Calculated properties

compound; symmetry; system; measured; functional; remark; net magnetization [Bohr magnetons per atom]
HfZrMn4; No. 216; -; -; TM; -; 0.5
YFe2GeSi; No. 107; -; -; GGA-PBEsol; -; 0.1
VFe3O6; R3; -; -; HSE; "not the ground state; doubtful"; 1.3
Ni5Si; No. 65; -; -; GGA-PBEsol; -; 0.1
FeCu4S4; No. 121; P = 1.5 GPa; -; HSE; -; 0.4
VIrSb; F-43m; at 2.5 GPa; -; LDA; -; 0.3
MnFeNiGa; No. 216; P = 5 GPa; MnFeNiGa (F-43m) at ambient pressure: saturation moment per atom = 0.8625 μB (5 K, SQUID magnetometry); LDA; -; 1.0
MnAl; Pm-3m; -0.8% biaxial strain in the (110) plane; -; LDA; -; 0.9
FeCo2Ir6; No. 162; -; -; r²SCAN; not the ground state; 0.8
LiLu2RuO6; No. 14; uniaxial strain ∥ [010]: -0.8%; -; HISS; -; 0.3
Mn2AuGe; P4/mmm; -; -; AM05; -; 1.3
FePd2Pt; Fmmm; -; -; HSE; -; 1.1
Co2RhNi3Cd6; No. 71; -; -; HSE; -; 0.4
Fe2Pd4CuPt; No. 65; -; -; PBEsol+SOC; -; 0.9
FeGeN2; No. 194; -; -; PBEsol+SOC; -; 0.4
Eu2SeTe; No. 59; -; -; r²SCAN; -; 3.5
VNi3; No. 139; at the lattice parameters of TaNi3; -; LDA; -; 0.0
RhNiCu; No. 99; -; -; AM05; -; 0.4
TbNbSi; No. 129; -; -; GGA-PBEsol; -; 2.2
FeSi; P6/mmm; -; FeSi (phase not stated): saturation moment per atom = 0.1 μB (5 K, disordered alloy, per Fe atom, magnetisation measurements); r2SCAN+rVV10; -; 0.7
Hf2TaMoS4Se4; No. 12; -; -; r2SCAN+D3(BJ); not the ground state; 0.2
ErPtP; No. 216; -; -; SOGGA11; -; 0.9
Sc3FeO; No. 221; -; -; GGA-PBEsol; -; 0.2
CsCl-type NiMn; -; -; -; GGA-PBEsol; -; 2.1